Simulation summary

rev-vdW-DF2 gives Ge2SSe in Pmn21 (-0.5% biaxial strain in the (010) plane) a length of lattice vector a of 3.766 Å, a b-axis length of 10.84 Å, a cell length c of 4.333 Å, a mass density of 4.814 g/cm3, an average nearest-neighbour interatomic distance of 2.512 Å and a shortest S–neighbor distance in the first coordination shell of 2.445 Å.

GGA-PBEsol gives B1 HgTe (NaCl-type starting structure) a mass density of 10.04 g/cm3, an average nearest-neighbour interatomic distance of 3.005 Å, a length of lattice vector a of 6.010 Å and a minimum distance from Hg to any other atom of 3.005 Å. Experimentally, HgTe (F-43m) has a density of 8.079 g/cm³ (single crystal, 290 K).

r²SCAN predicts that Pb3SnTi2O9 in Cmmm (at 4.5 GPa) has a longest Sn–X distance (X = first-shell neighbor) of 2.041 Å and a change in cell volume of -2.362 %.

MACE-MPA-0+D3(BJ) (machine-learned potential) gives Sr₂TiPbO₆ in No. 225 a VRH shear modulus G of 72.51 GPa, an E_Hill of 186.1 GPa, an elastic stiffness c11 of 267.6 GPa, an elastic stiffness c12 of 81.12 GPa, an elastic stiffness c44 of 61.24 GPa and a Hill-averaged Poisson ratio of 0.283.

r2SCAN+D3(BJ) gives Ga₄TeSe₃ in No. 164 a mean atomic volume of 26.0 A^3/atom.

MACE-MPA-0 (machine-learned potential) gives In3Pb2Se2 in R-3m (remark: doubtful: it relaxed to a cell whose proportions differ from the given one's by over 8%) an E_form of -0.03 eV per atom.

GGA-PBEsol gives Ni₃Sn₄ in No. 12 (ε_biax = +0.8% in the (010) plane) a mean atomic volume of 17.6 A^3/atom. In experiments on unstrained Ni3Sn4 (C2/m), the volume is 17.86 Å³/atom (diffraction).

GGA-PBE predicts that TiGeO₄ in No. 65 (ε_biax = +1.6% in the (001) plane) has a strain energy of 4.889 meV per atom and a mean in-plane stress (negative in compression) of 4.970 GPa.